Calculated properties

Task: estimate the SevenNet-l3i5+D3(BJ) (machine-learned potential) result for PbCs$_2$BrI$_3$ (Immm, orthorhombic).
Answer: ΔH$_f$ -1.5 eV/atom

In experiments on TiCaN2 (Pmmn), the volume is 13.41 Å³/atom (293 K, diffraction).
Q: What does DFT-LDA give for TiCaN$_2$ (R$\bar{3}$m, rhombohedral)?
A: The mean atomic volume is 11 Å³ per atom.

Task: estimate the GGA-PBEsol result for RbICl2 (R-3m).
Answer: mean atomic volume 33 Å³ per atom

Q: What does r²SCAN give for ZnYAs (P$\bar{6}$m2, hexagonal)?
A: The mean atomic volume is 20 Å³ per atom.

Task: estimate the MACE-MPA-0 (machine-learned potential) result for Ag$_3$Zn$_2$Sr (P6/mmm, hexagonal).
Answer: bulk elastic modulus 51 GPa

Q: What does MACE-MPA-0 (machine-learned potential) give for TaZr$_3$Si$_4$ (Pm, monoclinic)?
A: The Voigt–Reuss–Hill shear modulus is 105.6 GPa, the VRH Young's modulus is 260.9 GPa, the Poisson's ratio ν$_H$ in the Hill approximation is 0.235, the longitudinal sound velocity v$_l$ (polycrystalline) is 6.636 km s⁻¹, the transverse sound velocity v$_t$ of the polycrystalline aggregate is 3.907 km s⁻¹ and the Debye temperature derived from elastic moduli is 501.3 K.

Q: What does GFN1-xTB (tight binding) give for Al$_2$Ga$_4$P$_3$As$_3$ (P$\bar{4}$m2, tetragonal) (uniaxial strain ∥ [100]: +4.5%)?
A: The mean atomic volume is 23 Å³ per atom.

Task: estimate the GGA-PBEsol result for B2 RuAl (Pm-3m) (-3.6% uniaxial strain along [001], other dimensions held).
Answer: DOS near E$_F$ (about ±0.2 eV) 0.730 states/eV per atom, mean magnitude of the group velocity on the Fermi surface 5.938 10⁵ m/s, direction-averaged ω$_p$ 8.154 eV, basal-plane Drude plasma energy ħω_p 8.100 eV, Drude plasma energy ħω_p along the c axis 8.261 eV and directionally averaged resistivity–mean free path product 5.390 10⁻¹⁶ Ω m²

Task: estimate the GGA-PBEsol result for RhPdCa$_2$ (Fm$\bar{3}$m, cubic).
Answer: mean atomic volume 20 Å³ per atom

Task: estimate the GGA-PBEsol result for ordered ZnSe$_{0.5}$Te$_{0.5}$ (R3m, rhombohedral) (+3% equibiaxial strain in (0001), other strain components zero).
Answer: lowest ω$_{opt}$(Γ) (< 0 if imaginary) 47.97 1/cm

Task: estimate the GGA-PBEsol result for YLu3Sb2S2 (Cm).
Answer: lowest ω$_{opt}$(Γ) (< 0 if imaginary) 65.34 1/cm

Q: What does DSH give for VKOBr$_3$Cl (P1, triclinic)?
A: The theoretical lowest direct bandgap is 3.594 eV.